{"compound": "1T-HfSe2", "space_group": "P-3m1", "system": "two-dimensional structure, layer number N = 1", "method": "MACE-MPA-0+D3(BJ) (machine-learned potential)", "cleaving energy [J/m^2]": 0.44}
{"compound": "ordered ZnSe0.5S0.5(11-20) slab", "space_group": "P3m1", "system": "9.7 Å thick layer", "method": "DFT-r2SCAN", "conduction band minimum below the vacuum level [eV]": 3.40}
{"compound": "AgAlO2(11-20) slab", "space_group": "P63/mmc", "system": "5.8 Å thick layer", "method": "DFT-PBEsol", "average nearest-neighbor distance ⟨dNN⟩ [Å]": 1.869, "slab thickness between the outermost nuclei [Å]": 4.480, "minimum nearest-neighbour distance [Å]": 1.768}
{"compound": "LiSbF2Br2", "space_group": "Pmn21", "method": "rSCAN", "calculated band gap [eV]": 3.21}
{"compound": "CdZnSSe", "space_group": "P3m1", "system": "(11-20) surface, 4.1 Å film", "lab value": "Cd0.5Zn0.5S0.5Se0.5 (wurtzite, P63mc): band gap = 2.45 eV (film, 300 K, optical transmission)", "method": "HSE06@PBE", "calculated smallest direct gap [eV]": 3.435}
{"compound": "AlTaCSi", "space_group": "R3m", "method": "DFT-PBE", "ΔHf [eV atom⁻¹]": -0.20}
{"compound": "B2CSe", "system": "two-dimensional structure", "method": "PBE0@PBE", "remark": "doubtful", "conduction band minimum below the vacuum level [eV]": 3.00}
{"compound": "VSnS3Se", "space_group": "P21/m", "system": "two-dimensional structure, 2 layers thick", "method": "PBE+D3(BJ)", "magnetization M [μB per atom]": 0.14}
{"compound": "ordered GeSe0.5S0.5", "system": "two-dimensional structure", "method": "MACE-MPA-0 (machine-learned potential)", "highest zone-center phonon frequency of the computed cell [cm⁻¹]": 276.0, "E_mix (reference: GeSe and GeS sheets of the same type) [meV per atom]": 1.840}
{"compound": "InGa3Al2N6", "space_group": "P3m1", "system": "neutral Ga vacancy (site 2 of 3), 36-atom cell, from the pure elements", "method": "DFT-PBE", "defect formation enthalpy ΔHf [eV]": 6.84}
{"compound": "TiZrCN", "space_group": "P4mm", "system": "substitutional B on the C site (next to 5 Ti and 1 Zr), substituted fraction x = 1/8", "method": "DFT-PBEsol", "DOS near EF (about ±0.4 eV) [states/eV per atom]": 0.246}
{"compound": "LiBi", "space_group": "P4/mmm", "system": "(110) surface, 9.4 Å film", "method": "DFT-r2SCAN", "surface energy γ [J/m^2]": 0.42}
{"compound": "CsCaH3", "space_group": "R-3m", "system": "substitutional Na on the Ca site, -1% biaxial strain in the (111) plane (indexed on the ordered cell), 1 in 7", "method": "DFT-r2SCAN", "calculated maximum bandgap in the neighbourhood of the Fermi energy [eV]": 3.445, "calculated energy gap between occupied and unoccupied states [eV]": 0.000}
{"compound": "LaCu2Ge2", "space_group": "I4/mmm", "method": "WC", "DOS near EF (about ±0.4 eV) [states/eV per atom]": 0.262}
{"compound": "ZrTiSi2", "space_group": "Pm", "method": "MACE-MPA-0 (machine-learned potential)", "bulk modulus K [GPa]": 147}
{"compound": "TaSnTe4", "space_group": "P2/m", "system": "two-dimensional structure, 2 layers thick", "method": "PBE+D3(BJ)", "cleaving energy [J/m^2]": 0.52}
{"compound": "CdBe3S3Se", "space_group": "P3m1", "system": "substitutional Sb on the S site (site 1 of 3), substituted fraction x = 1/12", "method": "SevenNet-0 (machine-learned potential)", "energy of substitution [eV]": 2.26}
{"compound": "Te-I(0001) slab", "system": "8.0 Å thick layer", "method": "DFT (LDA)", "surface energy γ [J/m^2]": 0.80}
{"compound": "NiSi2", "space_group": "P-3m1", "lab value": "NiSi2 (cubic, Fm-3m): density = 4.8 g/cm³ (calculated from X-ray lattice constants)", "method": "DFT-PBEsol", "cell length a [Å]": 2.853, "unit-cell parameter c [Å]": 5.278, "ρ [g/cm^3]": 5.127, "average nearest-neighbor distance ⟨dNN⟩ [Å]": 2.346, "minimum nearest-neighbour distance [Å]": 2.346}
{"compound": "IrPtGeSi", "space_group": "Pmn21", "method": "MACE-MPA-0 (machine-learned potential)", "VRH shear modulus G [GPa]": 73.40, "Hill Young's modulus EH [GPa]": 195.3, "VRH Poisson's ratio": 0.330, "aggregate compressional wave velocity VP [km s⁻¹]": 4.718, "polycrystalline transverse sound velocity [km s⁻¹]": 2.376, "θD from the mean sound velocity [K]": 317.6}
{"compound": "ordered Mg0.5Cd0.5ClBr", "space_group": "Cm", "system": "two-dimensional structure, 3 layers thick", "method": "PBEsol+D3(BJ)", "calculated band gap [eV]": 3.40}
{"compound": "orthorhombic SnSe", "space_group": "Pnma", "system": "two-dimensional structure, 3 layers thick", "lab value": "SnSe (orthorhombic (GeS-type, Pnma)): electron affinity = 4.03 eV ((100) face, photoemission plus optical absorption)", "method": "HSE06@PBE", "conduction band minimum below the vacuum level [eV]": 3.52}
{"compound": "As2Se3", "system": "two-dimensional structure", "method": "revTPSS", "harmonic mean of the directional hole effective masses [m_e]": 0.380}
{"compound": "Sb2Se2Te", "space_group": "R3m", "system": "sheet, 3 layers", "method": "r²SCAN+rVV10", "remark": "doubtful", "ionisation energy [eV]": 4.35}